crystal & symmetry & system & theory & remark & result & experiment \\
\hline
BaThBr6 & Pmma & neutral Ba interstitial, 32-atom cell & PBE0 & doubtful: the k-mesh, or the interpolation on it, may be too coarse & calculated widest gap near the Fermi level 3.293 eV; calculated gap between filled and empty levels 1.776 eV & - \\
Ge2Si & P3m1 & - & HSE & - & calculated widest gap near the Fermi level 0.646 eV; calculated gap between filled and empty levels 0.646 eV & - \\
GeSi$_{5}$ & P3m1, no. 156 & $\mathrm{F_{i}}$[0] defect, calculated in a cell of 24 atoms & AM05 & - & calculated widest gap near the Fermi level 0.591 eV; calculated gap between filled and empty levels 0.000 eV & - \\
KRbSe$_{3}$ & P1, no. 1 & $\mathrm{As_{Se}}$ defect (site 2 of 4), on 1 of 18 sublattice sites & HSE & - & calculated widest gap near the Fermi level 0.849 eV; calculated gap between filled and empty levels 0.819 eV; net spin moment of the cell 1 μB; largest spin moment on one atom 0.257 μB & - \\
boron nitride & P$\bar{6}$m2, no. 187 & $\mathrm{V_{N}}$[0] defect (site 2 of 2), calculated in a cell of 36 atoms & rev-vdW-DF2 & - & calculated widest gap near the Fermi level 2.800 eV; calculated gap between filled and empty levels 0.064 eV & undoped BN (P-6m2): optical gap 6.04 eV (deep-UV cryogenic micro-photoluminescence of the exciton) \\
Tl2SiF6 & Fm-3m & Hg substituting for Tl, 1 in 8 & PBE0@PBE & - & calculated widest gap near the Fermi level 2.841 eV; calculated gap between filled and empty levels 2.259 eV; net spin moment of the cell 1 μB; largest spin moment on one atom 0.460 μB & - \\
GaIn$_{2}$N$_{5}$Sc$_{2}$ & Cm, no. 8 & $\mathrm{C_{N}}$ defect (site 4 of 5), on 1 of 15 sublattice sites & HSE03 & - & calculated widest gap near the Fermi level 1.605 eV; calculated gap between filled and empty levels 0.628 eV; net spin moment of the cell 0.999 μB; largest spin moment on one atom 0.278 μB & - \\
O$_{4}$SbSc & Cmmm, no. 65 & - & DFT-LDA & - & calculated widest gap near the Fermi level 1.318 eV; calculated gap between filled and empty levels 1.318 eV & - \\
PtS$_{3}$SeSn & P3m1, no. 156 & at a (0001) biaxial strain of -0.8%, indices referred to the ordered structure's axes & HSE06@PBE & - & calculated widest gap near the Fermi level 1.257 eV; calculated gap between filled and empty levels 1.257 eV & - \\
GaSb$_{3}$Se$_{4}$Te$_{2}$ & - & $\mathrm{Cl_{Se}}$ defect (site 3 of 4) in a sheet, on 1 of 8 sublattice sites & r²SCAN & - & calculated widest gap near the Fermi level 0.647 eV; calculated gap between filled and empty levels 0.000 eV & - \\
AlInMg$_{2}$O$_{10}$P$_{2}$ & P2$_{1}$, no. 4 & $\mathrm{V_{O}}$[0] defect (site 5 of 10), calculated in a cell of 32 atoms & HSE06@PBE & - & calculated widest gap near the Fermi level 4.869 eV; calculated gap between filled and empty levels 4.869 eV & - \\
GeSSeSn & R3m, no. 160 & - & rev-vdW-DF2 & - & calculated widest gap near the Fermi level 0.419 eV; calculated gap between filled and empty levels 0.419 eV & - \\
GeLiNbO$_{5}$ & Pnma, no. 62 & - & PBE0@PBE & - & calculated widest gap near the Fermi level 6.257 eV; calculated gap between filled and empty levels 6.257 eV & - \\
AlAs$_{3}$Ga$_{2}$ & P6$_{3}$mc, no. 186 & $\mathrm{Zn_{Ga}}$ defect (site 2 of 2), on 1 of 12 sublattice sites & GGA-PBEsol & - & calculated widest gap near the Fermi level 0.584 eV; calculated gap between filled and empty levels 0.000 eV & - \\
MgTe$_{3}$Zn$_{2}$ & P3m1, no. 156 & $\mathrm{P_{Te}}$ defect (next to 1 Mg and 3 Zn), 8.33% P substitution & GGA-PBEsol & - & calculated widest gap near the Fermi level 1.346 eV; calculated gap between filled and empty levels 0.000 eV & - \\
F$_{5}$Li$_{4}$Na & I4/mmm, no. 139 & - & PBE+D3(BJ) & - & calculated widest gap near the Fermi level 7.975 eV; calculated gap between filled and empty levels 7.975 eV & - \\
ScInSiGeO7 & P1 & - & B3LYP & - & calculated widest gap near the Fermi level 5.140 eV; calculated gap between filled and empty levels 5.140 eV & - \\
AlCu$_{2}$GaO$_{4}$ & P$\bar{3}$m1, no. 164 & - & GGA-PBEsol & - & calculated widest gap near the Fermi level 1.160 eV; calculated gap between filled and empty levels 1.160 eV & CuAl0.5Ga0.5O2 (alloy, R-3m): band gap 2.84 eV (optical absorption) \\
GeC7 & P-43m & neutral Ge vacancy, 64-atom cell & GGA-PBE & - & calculated widest gap near the Fermi level 0.868 eV; calculated gap between filled and empty levels 0.000 eV & - \\
tetragonal lanthanum orthovanadate & - & $\mathrm{N_{O}}$ defect, 4.17% N substitution & GGA-PBEsol & - & calculated widest gap near the Fermi level 1.918 eV; calculated gap between filled and empty levels 0.339 eV & undoped LaVO4 (monoclinic monazite, P21/c): band gap 3.4 eV (powder, 300 K, diffuse reflectance) \\
AlGaIn2P4 & R3m & - & GGA-PBE & - & calculated widest gap near the Fermi level 0.817 eV; calculated gap between filled and empty levels 0.817 eV & Al0.25Ga0.25In0.5P (alloy, F-43m): band gap 2.25 eV (disordered alloy, at direct-indirect crossover composition) \\
MoO3-II & P21/m & Ta substituting for Mo, 1 in 8 & rev-vdW-DF2 & - & calculated widest gap near the Fermi level 1.398 eV; calculated gap between filled and empty levels 0.190 eV & undoped MoO3 (orthorhombic layered, Pnma): band gap 3.0 eV \\
Bi$_{2}$MnTe$_{4}$ & R$\bar{3}$m, no. 166 & $\mathrm{I_{Te}}$ defect (next to 3 Mn), on 1 of 16 sublattice sites & PBE+D3(BJ) & doubtful: the moment doesn't fit the electron count, so bands are partly filled on this k-mesh & calculated widest gap near the Fermi level 0.367 eV; calculated gap between filled and empty levels 0.000 eV & undoped Bi2MnTe4 (R-3m): band gap 0.17 eV (single crystal, 30 K, infrared interband onset) \\
GaInSe$_{2}$ & P3m1, no. 156 & - & r²SCAN0 & - & calculated widest gap near the Fermi level 2.205 eV; calculated gap between filled and empty levels 2.205 eV & - \\
Ge3N4 & I-43d & neutral Ge interstitial, 28-atom cell & PBEsol0 & - & calculated widest gap near the Fermi level 1.705 eV; calculated gap between filled and empty levels 1.705 eV & - \\
GeSi$_{2}$ & P$\bar{3}$m1, no. 164 & $\mathrm{Ga_{Ge}}$ defect, biaxially strained by +1% in the (0001) plane ({111} in cubic notation), substituted fraction 1/8 & r²SCAN & - & calculated widest gap near the Fermi level 0.640 eV; calculated gap between filled and empty levels 0.000 eV & - \\
GeSi5N8 & Pm & neutral Si vacancy (site 4 of 5), 28-atom cell & PBEsol0 & - & calculated widest gap near the Fermi level 3.226 eV; calculated gap between filled and empty levels 0.000 eV; net spin moment of the cell 4 μB; largest spin moment on one atom 0.718 μB & - \\
gallium(III) phosphide & P3m1, no. 156 & $\mathrm{Si_{Ga}}$ defect, (0001)-oriented, in-plane biaxial strain of +0.75%, 1 of 18 sites doped & HSE & - & calculated widest gap near the Fermi level 1.429 eV; calculated gap between filled and empty levels 0.000 eV; largest spin moment on one atom 0.082 μB & undoped GaP (phase not stated): band gap 2.26 eV (near room temperature) \\
CsF$_{3}$Hg & P4/mmm, no. 123 & $\mathrm{V_{F}}$[0] defect (site 1 of 2), +2% biaxial strain in the (001) plane, 30-atom supercell & r²SCAN & - & calculated widest gap near the Fermi level 1.020 eV; calculated gap between filled and empty levels 0.000 eV & - \\
delafossite copper indium oxide & - & $\mathrm{Sn_{In}}$ defect, on 1 of 7 sublattice sites & r²SCAN & - & calculated widest gap near the Fermi level 0.409 eV; calculated gap between filled and empty levels 0.000 eV & - \\
In$_{3}$P$_{2}$Sb & P2, no. 3 & $\mathrm{V_{P}}$[0] defect (site 2 of 3), calculated in a cell of 24 atoms & LAK & - & calculated widest gap near the Fermi level 0.248 eV; calculated gap between filled and empty levels 0.000 eV & - \\
CdMg$_{2}$O$_{4}$Zn & C2/m, no. 12 & - & HSEsol & - & calculated widest gap near the Fermi level 3.428 eV; calculated gap between filled and empty levels 3.428 eV & - \\